r2SCAN predicts that V4Cr (R-3m) has an atomic volume of 12.8 Å³/atom.
rev-vdW-DF2 gives Y3Au2Ga (P4/mmm) an atomic volume of 22.8 Å³/atom.
HSE12s gives SrZn2GaSi (I4mm, #107) (uniaxial [100] strain of +1.6%) an atomic volume of 20.3 Å³/atom.
HSE06 gives NiCuBi2 (P-3m1, #164) an atomic volume of 20.3 Å³/atom.
r2SCAN predicts that LiSiNO (R3m, #160) has an atomic volume of 9.5 Å³/atom.
r2SCAN predicts that ordered Cd0.75Hg0.25Te (R3m, #160) (uniaxial [1-100] strain of +1.5%) has an atomic volume of 35.5 Å³/atom.
PET-MAD-S 1.6 (machine-learned potential) gives Na3PS4 (Pmn2_1, #31) an atomic volume of 25.7 Å³/atom. In the lab, Na3PS4 (P-421c) shows a volume of 21.44 Å³/atom (300 K, diffraction).
LDA predicts that MgScRh (I4mm, #107) has an atomic volume of 17.5 Å³/atom.